Calculated properties

ordered Ba$_{0.5}$Sr$_{0.5}$Ga$_{4}$ in C2/m by SCAN -> electronic DOS in a window of about ±0.2 eV centered on the Fermi energy 0.242 states/eV per atom
Li$_{2}$MgSb in P4/mmm, on the lattice of Li2MgBi by DFT-PBE -> B$_{0}$ 26 GPa
CaMnPBr in P4/mmm by DFT-PBEsol (remark: not the ground state) -> calculated density 3.866 g/cm3, average nearest-neighbour interatomic distance 2.649 Å, cell parameter a 4.085 Å, c-axis lattice parameter 5.299 Å, mean bond length between the P site and its 6 nearest neighbours 2.809 Å
WC-type NbN, +2.4% biaxial strain in the (10-10) plane by DFT-PBEsol -> cell volume per atom 11.0 Å^3/atom [observed: unstrained NbN (P-6m2): volume 10.44 Å³/atom (diffraction)]
NbW3CN3 in P3m1 by PET-OMat-S (machine-learned potential) (remark: without LO-TO splitting) -> ω$_{max}$(Γ) 709 1/cm
ZrMoO5 in I4mm, at 12 GPa by DFT-PBEsol -> computed VBM–CBM gap 1.10 eV
CuY in Pm-3m by DFT-PBEsol -> electronic DOS in a window of about ±0.2 eV centered on the Fermi energy 0.586 states/eV per atom, average Fermi velocity 5.805 10⁵ m/s, ħω_p (directional average) 5.036 eV, orientationally averaged ρλ figure of merit 11.69 10⁻¹⁶ Ω m²
ordered GaSe$_{0.25}$S$_{0.75}$ in P3m1 by PET-MAD-S 1.6+D3(BJ) (machine-learned potential) -> cell volume per atom 22.1 Å^3/atom
La$_{2}$Y$_{2}$Si$_{3}$ in P$\bar{6}$m2 by LDA (VWN) -> electronic DOS in a window of about ±0.2 eV centered on the Fermi energy 1.057 states/eV per atom
CsCl-type RuAl by r2SCAN+rVV10 -> cell volume per atom 13.2 Å^3/atom [observed: volume 13.39 Å³/atom (diffraction)]
CuIn$_{5}$Se$_{8}$ in F$\bar{4}$3m by DFT-PBEsol -> electronic DOS in a window of about ±0.4 eV centered on the Fermi energy 0.260 states/eV per atom
CdCl$_{2}$ in P$\bar{3}$m1 by PBEsol+D3(BJ) (remark: doubtful: it includes the strain energy of another functional's geometry) -> energy relative to the R$\bar{3}$m phase -0.22 meV per atom
WGeO$_{4}$ in P2/c by revPBE (remark: doubtful: it includes the strain energy of another functional's geometry) -> formation energy -1.63 eV per atom
ordered Ge$_{1.5}$Si$_{1.5}$N$_{4}$ in R3, +1.6% biaxial strain in the (0001) plane by DFT (LDA) -> electron band mass 0.38 m₀
SiSe$_{2}$ in Ibam, -1.5% biaxial strain in the (100) plane by PBE+D3(BJ) -> computed VBM–CBM gap 1.43 eV [observed: unstrained SiSe2 (phase not stated): band gap 2.4 eV]
ordered Hf$_{0.5}$Zr$_{0.25}$Ti$_{0.25}$N in Cmmm, +5.4% shear strain between [001] and [010] by WC -> electronic DOS in a window of about ±0.2 eV centered on the Fermi energy 0.358 states/eV per atom
ordered In$_{0.5}$Ga$_{0.5}$P in R3m, +2% biaxial strain in the (0001) plane, other dimensions held by DFT-PBE -> average nearest-neighbour interatomic distance 2.471 Å, minimum distance from In to its nearest neighbors 2.557 Å, longest In–neighbour distance in the first coordination sphere 2.595 Å
ordered Ge$_{0.25}$Si$_{0.75}$ in P2$_{1}$/m, at 3 GPa by Tersoff (force field) (remark: without LO-TO splitting) -> ω$_{max}$(Γ) 550 1/cm [observed: Ge0.25Si0.75 (diamond-type random alloy, Fd-3m): highest zone-centre phonon 502 cm⁻¹ (film, 300 K, Raman scattering)]
InAlO3 in C2/m by DFT-PBE -> cell volume per atom 11.3 Å^3/atom
ordered Na$_{0.5}$Li$_{0.5}$CuTe in P$\bar{3}$m1 by DFT-PBEsol -> cell volume per atom 20.4 Å^3/atom
B20 NiSi in P213 by DFT (LDA) -> cell volume per atom 10.9 Å^3/atom [observed: NiSi (Pnma): volume 12.10 Å³/atom (diffraction)]
Zr$_{3}$CoNi$_{4}$Si$_{4}$ in Pm, on the lattice of Ti3CoNi4Si4 by DFT-PBEsol -> average nearest-neighbour interatomic distance 2.310 Å, mean distance between the Zr site and its first-shell neighbors 2.809 Å
NbMoIr$_{6}$ in P$\bar{6}$m2 by SevenNet-0 (machine-learned potential) -> elastic stiffness constant C$_{44}$ 71.41 GPa, Poisson's ratio ν$_{H}$ in the Hill approximation 0.388, longitudinal sound velocity v$_{l}$ (polycrystalline) 4.676 km/s, transverse sound velocity v$_{t}$ of the polycrystalline aggregate 2.002 km/s, θ$_{D}$ from elastic constants 273.1 K
BiSbTe$_{3}$ in Immm by MACE-MPA-0 (machine-learned potential) (remark: without LO-TO splitting) -> ω$_{max}$(Γ) 130 1/cm [observed: BiSbTe3 (alloy, R-3m): highest zone-centre phonon 155.5 cm⁻¹ (Raman)]
GaAl$_{5}$P$_{3}$As$_{3}$ in P3m1, +2% biaxial strain in the (0001) plane by PET-OMat-S (machine-learned potential) -> energy difference ΔE with respect to the unstrained lattice 8.767 meV per atom, average in-plane normal stress (+ tensile, − compressive) 3.082 GPa
ZrS2 in P42/nmc by DFT-PBEsol (remark: doubtful) -> mean electronic dielectric constant ε$_{∞}$ 15.35, isotropically averaged refractive index n(λ → ∞) 3.918 [observed: ZrS2 (P-3m1): electronic permittivity 9.23 (in the basal plane, infrared reflectivity), refractive index 3.14 (at 589 nm, middle principal value)]
ZrCrN2 in P4/mmm, +2.25% biaxial strain in the (001) plane, other dimensions held by DFT-PBEsol -> average nearest-neighbour interatomic distance 2.174 Å, minimum distance from N to its nearest neighbors 2.174 Å, longest N–neighbour distance in the first coordination sphere 2.246 Å
ordered W$_{0.75}$Mo$_{0.25}$SSe in P3m1, +2.4% uniaxial strain along [1-100] by PBE+D3(BJ) -> cell volume per atom 18.9 Å^3/atom
tetragonal BaO$_{2}$ in I4/mmm, +3% uniaxial strain along [110] by DFT-PBEsol (remark: doubtful) -> hole effective mass m$_{h}$* harmonically averaged over directions 2.845 m₀
B2 NiGa in Pm$\bar{3}$m by DFT-PBE -> cell volume per atom 12.4 Å^3/atom [observed: volume 12.09 Å³/atom (diffraction)]
ordered YSc$_{0.5}$Ga$_{0.5}$N$_{2}$ in R$\bar{3}$m, on the lattice of Y2ScInN4 by DFT (LDA) -> computed VBM–CBM gap 0.56 eV
TiSnSe4, sheet, +1.5% biaxial strain in its plane by PW91 (remark: doubtful) -> electronic DOS in a window of about ±0.2 eV centered on the Fermi energy 0.238 states/eV per atom